Calculated properties

compound	symmetry	system	functional	result	experiment
Rb8SeSTe2	P2/m	-	DFT-PBEsol	volume 45 Å³/atom	-
InCdPSe (112̄0) surface	R3m	4.2 Å film	DFT-HSE06	ionization energy 6.1 eV	-
AlGeTe3	-	sheet	DFT-PBEsol	electron affinity 4.0 eV	-
chalcopyrite GaCuS₂	-	point defect Ru_Cu, 1 in 10	RS-DDH	theoretical widest gap near the Fermi level 1.635 eV; theoretical gap between filled and empty levels 1.635 eV; net spin moment of the cell 3 μB; largest spin moment on one atom 2.040 μB	undoped GaCuS2 (chalcopyrite, I-42d): band gap 2.43 eV